PET-OMat-S (machine-learned potential) predicts that ordered NiGe0.25Si0.75 [R3] has a V/N of 11.9 A^3/atom.

DFT (r2SCAN) gives Ag5CuSn2 [Pmm2] (+0.5% uniaxial strain along [010]) a V/N of 18.1 A^3/atom.

In the lab, O2Ti (anatase, I41/amd) shows a refractive index of 2.55 (in air). In the lab, O2Ti (rutile, P42/mnm) shows an electronic permittivity of 7.3 (square of refractive index) and a size of the birefringence of 0.275 (at 589 nm). DFT (PBEsol) gives O2Ti [Fd-3m] a one-third of the trace of the high-frequency dielectric tensor of 3.228, a directionally averaged long-wavelength refractive index of 1.797 and a birefringence (ne − no) of 0.000.

PBE+D3(BJ)+U predicts that ordered Mg0.6Zn0.4O [R-3m] (remark: doubtful) has an orientationally averaged effective hole mass (harmonic average) of 1.277 m_e.

In the lab, Fe3O4 (Fd-3m) shows a saturation moment per atom of 0.57 μB (inverse spinel). DFT (PBEsol) gives magnetite (Fe3O4) a total magnetic moment per atom of 0.57 Bohr magnetons per atom.

DFT (PBE) gives BiPb [P4/mmm] (on the lattice of NaBi) a K0 of 68 GPa.

Experiment gives Ga0.25Al0.75N (alloy, wurtzite, P63mc) a band gap of 5.25 eV (film, 300 K, deep-UV photoluminescence). DFT (r2SCAN) gives ordered Ga0.25Al0.75N [Pm] a computed minimum direct band gap of 4.151 eV.

HSEsol gives InTaAs2I2 [Pm] (at 1 GPa) a computed minimum direct band gap of 1.012 eV.